Calculated properties

SbSI (antimony sulfide iodide) (I4_1md)
functional: DFT-r2SCAN
ΔEf: -0.31 eV atom⁻¹
expt.: SbSI (phase not stated): formation enthalpy = -25.4 kcal/mol (vapour pressure measurement)

HfSi (hafnium monosilicide) (Fm-3m)
functional: DFT-PBE
V/N: 19.2 A^3/atom
expt.: HfSi (Pnma): volume = 16.97 Å³/atom (diffraction)

sodium aluminum arsenide Na3AlAs2 (Ibam)
functional: DFT-HSE06
calculated band gap: 1.72 eV

ScNbRu2 (Fm-3m)
functional: DFT-PBE
ΔEf: -0.53 eV atom⁻¹